[r2SCAN0] La6IrO12 (R-3): highest spin magnetic moment among all atomic sites = 1.362 μ_B
[r2SCAN+rVV10] CaPd3ZnAl (P2/m): atomic volume = 17.3 Å³ per atom
[BLYP] ZrTiCu2Si4 (P4mm): density of states N(E) averaged over approximately EF ± 0.2 eV = 0.485 states/eV per atom
[PBEsol] ScTaN2 (R3m): density of states N(E) averaged over approximately EF ± 0.2 eV = 0.062 states/eV per atom
[r2SCAN] Cs2PdBr4 (cesium tetrabromopalladate) (I4/mmm): atomic volume = 43.0 Å³ per atom
[PET-OMat-S (machine-learned potential)] IrPdGeSi (Pmn21): polycrystalline shear modulus in the Voigt-Reuss-Hill approximation = 72.71 GPa, polycrystalline Young's modulus (Hill) = 190.6 GPa, Hill-averaged Poisson ratio = 0.310, aggregate compressional wave velocity VP = 4.977 km s⁻¹, aggregate shear-wave velocity VS = 2.610 km s⁻¹, ΘD (elastic) = 348.3 K
[LDA] wurtzite gallium monophosphide: calculated minimum direct energy gap = 1.273 eV; vs lab value: GaP (P63mc): band gap = 2.19 eV (nanostructure, film, 10 K, photoluminescence excitation)
[PBEsol] SnGeSSe (Cm) (remark: doubtful: it relaxed to a cell whose proportions differ from the given one's by over 8%): frequency of the highest optical mode at Γ in the computed cell = 204.8 1/cm
[PBEsol] NbAu (P2_1/m): atomic volume = 17.2 Å³ per atom
[PBEsol] CdZnIn4O8 (R3m), +0.8% biaxial strain in the (0001) plane: strain energy per atom = 1.277 meV/atom, ⟨σ∥⟩ (tension positive) = 1.924 GPa
[HSE06] Bi2ZrO5 (Cmc21), on the lattice of Bi2TiO5: calculated minimum direct energy gap = 3.803 eV
[r2SCAN] KIrS2 (R-3m): atomic volume = 23.8 Å³ per atom
[SevenNet-l3i5 (machine-learned potential)] Rb2SeBr4 (I4/mmm), +1% biaxial strain in the (110) plane: atomic volume = 42.0 Å³ per atom
[HSE06+D3] LiTlO (R-3m): atomic volume = 15.1 Å³ per atom
[HSE06] Pd2AgAl (P4/mmm) (remark: without LO-TO splitting): top zone-centre optical mode = 320 1/cm
[r2SCAN+SOC] tetragonal Fe2B (I4/mcm): density of states N(E) averaged over approximately EF ± 0.2 eV = 0.469 states/eV per atom, highest spin magnetic moment among all atomic sites = 2.441 μ_B, maximum magnitude of the site-projected orbital moment = 0.057 μ_B; vs lab value: ordered moment = 1.9 μB (tetragonal CuAl2-type, for Fe)
[PET-OMat-S (machine-learned potential)] CuTa2Sb3 (P-4m2): polycrystalline shear modulus in the Voigt-Reuss-Hill approximation = 71.39 GPa, polycrystalline Young's modulus (Hill) = 179.5 GPa, elastic constant C11 = 170.7 GPa, elastic constant C12 = 97.77 GPa, elastic constant C13 = 81.84 GPa, elastic constant C33 = 255.1 GPa
[BLYP] Cu2ZnSiS2Se2 (Fmm2), -2% biaxial strain in the (001) plane: atomic volume = 21.0 Å³ per atom
[SCAN] Ag2Au (I4/mmm), +1% biaxial strain in the (001) plane: atomic volume = 17.0 Å³ per atom
[PBEsol] ordered LaSn0.25Ge0.75 (Cm), -2% biaxial strain in the (010) plane: minimum optical phonon frequency ω_min at the Γ point (imaginary modes negative) = 62.26 1/cm
[SevenNet-0 (machine-learned potential)] Nb2Ti2CN2 (Imm2): ΔEf = -1.11 eV/atom
[SOGGA] VRuPtAu (Pmmm), +3% biaxial strain in the (100) plane: density of states N(E) averaged over approximately EF ± 0.2 eV = 0.973 states/eV per atom, Fermi velocity averaged over the Fermi surface = 2.717 10⁵ m/s, spin polarization near the Fermi level = 46.99 %, highest spin magnetic moment among all atomic sites = 0.783 μ_B, strain energy per atom = 24.52 meV/atom, ⟨σ∥⟩ (tension positive) = 8.732 GPa
[r2SCAN] Ti3Se2S4 (C2/m), at 2 GPa: density of states N(E) averaged over approximately EF ± 0.2 eV = 0.148 states/eV per atom
[LAK] Pt4GaSn (P4/mmm): atomic volume = 18.8 Å³ per atom
[HSE06] Fe2CoSn3 (Cmmm): minimum optical phonon frequency ω_min at the Γ point (imaginary modes negative) = 66.14 1/cm
[optB88-vdW] KTlZn2F6 (Fm-3m): ΔEf = -2.59 eV/atom
[r2SCAN] AlBN2 (P-4m2), at 2.5 GPa: minimum optical phonon frequency ω_min at the Γ point (imaginary modes negative) = 251.5 1/cm, Tr(κL)/3 at room temperature = 134.3 W m-1 K-1, in-plane (⊥ c) lattice thermal conductivity at room temperature = 155.2 W m-1 K-1, c-axis phonon thermal conductivity κph at room temperature = 92.65 W m-1 K-1, isotropic average of the lattice thermal conductivity tensor at room temperature in the absence of isotopic disorder = 138.4 W m-1 K-1
[LAK] Mg2SeS (P-4m2), 1 + 1 superlattice: atomic volume = 24.5 Å³ per atom
[HSE06+BSE] ZrGeO4 (I41/amd), +0.5% biaxial strain in the (001) plane: refractive index at λ = 589 nm from the Bethe–Salpeter equation = 2.103
[N12] KNa4CuO2Se (P4/mmm), -1.5% uniaxial strain along [001] (remark: without LO-TO splitting): top zone-centre optical mode = 670 1/cm
[PBEsol+DMFT] BaFeO3 (Pm-3m): largest paramagnetic-state d-shell local moment at long times = 3.752 μ_B, maximum short-time (τ = 0) d-shell moment = 3.914 μ_B
[LDA] L10 FePt (P4/mmm): density of states N(E) averaged over approximately EF ± 0.2 eV = 0.677 states/eV per atom, Fermi velocity averaged over the Fermi surface = 4.783 10⁵ m/s, spin polarization near the Fermi level = -25.07 %, highest spin magnetic moment among all atomic sites = 2.776 μ_B; vs lab value: ordered moment = 2.8 μB (for Fe, by neutron diffraction, on a bulk sample)